Simulation summary

- cubic ZnMg (Pm-3m), at 5 GPa: LDA volume 15.3 Å³ per atom
- hexagonal MoNbS4 (P-6m2), +0.5% uniaxial strain parallel to [11-20]: GFN1-xTB (tight binding) volume 17.1 Å³ per atom
- orthorhombic Hf4CN2 (Cmme), (001) biaxial strain, ε = +0.8%: SevenNet-0 (machine-learned potential) volume 13.9 Å³ per atom
- rutile iridium oxide, -1% uniaxial strain parallel to [001]: r²SCAN volume 10.6 Å³ per atom; vs experiment: unstrained IrO2 (P42/mnm): volume = 10.68 Å³/atom (diffraction)
- monoclinic Tl2CoBa2O6 (Cm): PBE+U volume 16.6 Å³ per atom
- GdAlO3 (R-3c): PET-OMat-S (machine-learned potential) volume 10.6 Å³ per atom; vs experiment: GdAlO3 (Pnma): volume = 10.38 Å³/atom (295 K, diffraction)
- CaCdF4 (Cmmm): GGA-PBE volume 16.3 Å³ per atom
- trigonal Cd2SrAs2 (P-3m1): GGA-PBEsol volume 25.0 Å³ per atom
- monoclinic Mg3CdSe2Te2 (Pm): GGA-PBEsol volume 30.0 Å³ per atom
- trigonal ZnCdSeTe (P3m1), (10-10) biaxial strain, ε = +1.5%: Stillinger-Weber (force field) volume 28.6 Å³ per atom
- antifluorite potassium telluride: LDA volume 41.3 Å³ per atom; vs experiment: volume = 45.15 Å³/atom (diffraction)
- monoclinic SnHfCu4O8 (P2/m): GGA-PBE volume 11.8 Å³ per atom
- monoclinic NiPdGe2 (P21/m), (001) biaxial strain, ε = +3%: SevenNet-l3i5 (machine-learned potential) volume 15.4 Å³ per atom
- trigonal VInTe3 (P3m1), (0001) biaxial strain, ε = +1%: PBE+D3(BJ) volume 29.8 Å³ per atom
- R8 Ge (R-3): Tersoff (force field) (remark: doubtful) volume 21.0 Å³ per atom; vs experiment: Ge (Fd-3m): volume = 22.63 Å³/atom (diffraction)
- γ-titanium aluminide, (100) biaxial strain, ε = -2.4%: LDA volume 14.8 Å³ per atom